{"formula": "BaSrCd₄Si₄", "sg": "Cm", "case": "+2% biaxial strain in the (001) plane", "xc": "PET-OMat-S (machine-learned potential)", "volume per atom [Å³ per atom]": 24.6}
{"formula": "EuBi₂O₄Br", "sg": "P4/mmm", "case": "+2.4% biaxial strain in the (001) plane", "measured": "unstrained EuBi2O4Br (P4/mmm): volume 17.46 Å³/atom (diffraction)", "xc": "PBE", "volume per atom [Å³ per atom]": 18.9}